dihafnium selenide (#129) / r2SCAN+rVV10 / volume per atom 20.5 Å³/atom
theta-copper dialuminide (#140) / PBEsol / volume per atom 14.4 Å³/atom; vs experimental value: volume = 14.96 Å³/atom (diffraction)
Mn-Fe-Ga compound MnFeGa₂ (#123) / r2SCAN / volume per atom 13.5 Å³/atom
CdI2-type zirconium diselenide / r2SCAN+rVV10 / volume per atom 25.7 Å³/atom
W-Mo compound W₄Mo (#87) / r2SCAN / volume per atom 15.8 Å³/atom
Ni-Pt compound Ni₂Pt₃ (#2), nonmagnetic calculation / r2SCAN / volume per atom 13.5 Å³/atom
sodium thallium oxide (NaTlO₂) (#166) / r2SCAN / volume per atom 13.4 Å³/atom
scandium indium iridium oxide (ScInIrO₆) (#150) / r2SCAN / volume per atom 12.0 Å³/atom
Hf2Zr2Co2In5 (Pbam) / r2SCAN / volume per atom 19.8 Å³/atom
gadolinium tantalum oxide (GdTa₃O₉) (#15) / r2SCAN+rVV10 / volume per atom 20.2 Å³/atom
CuHg2GaS4 (I-4) / r2SCAN / volume per atom 22.0 Å³/atom
copper tin antimonide (CuSn₂Sb₃) (#9) / r2SCAN / volume per atom 31.8 Å³/atom
chromium tantalate (#109) / r2SCAN / volume per atom 10.9 Å³/atom
yttrium magnesium copper germanide (Y₂MgCu₄Ge₄) (#71) / r2SCAN / volume per atom 17.1 Å³/atom
Hg7Cd24RhTe32 (P-43m) / r2SCAN+rVV10 / volume per atom 34.4 Å³/atom
bismuth iron oxide (Bi₅Fe₂O₁₂) (#12) / r2SCAN+U / volume per atom 13.6 Å³/atom
PrCdAsO (#129) / HSE06+D3 / volume per atom 19.4 Å³/atom
Zr-Mn-Rh compound ZrMnRh₂ (#123) / r2SCAN / volume per atom 15.8 Å³/atom
sulvanite-type copper vanadium telluride / r2SCAN / volume per atom 25.7 Å³/atom
Rb₂Zn₃SiAs₄ (#72) / r2SCAN+rVV10 / volume per atom 23.9 Å³/atom
yttrium copper germanide (Y₂CuGe₃) (#69) / r2SCAN / volume per atom 19.8 Å³/atom
Ag6(TeO6)(O2) (R-3) / r2SCAN / volume per atom 13.9 Å³/atom
Ba-Au-Al compound BaAu₄Al₄ (#87) / r2SCAN / volume per atom 21.1 Å³/atom
cadmium beryllium gallium selenide (Cd₂₄Be₇GaSe₃₂) (#215) / r2SCAN+rVV10 / volume per atom 25.5 Å³/atom
palladium / r2SCAN / volume per atom 15.0 Å³/atom; vs experimental value: volume = 14.71 Å³/atom (diffraction)
Ba-In-Bi compound Ba₃In₄Bi₄ (#12) / r2SCANh / volume per atom 38.9 Å³/atom
C14 ZrV₂ / r2SCAN / volume per atom 17.0 Å³/atom; vs experimental value: ZrV2 (Fd-3m): volume = 17.15 Å³/atom (diffraction)
perovskite yttrium scandate / r2SCAN0 / volume per atom 12.1 Å³/atom
lanthanum gallium oxide (La₂Ga₄O₉) (#55) / r2SCAN+rVV10 / volume per atom 13.0 Å³/atom
copper oxide (Cu₆₄O) (#225), nonmagnetic calculation / r2SCAN / volume per atom 11.4 Å³/atom
Ag₂GeSeS₂ (#36) / HSE06+D3 / volume per atom 22.6 Å³/atom
Pd30In2Bi8O (P4/mmm), no spin / r2SCAN / volume per atom 16.9 Å³/atom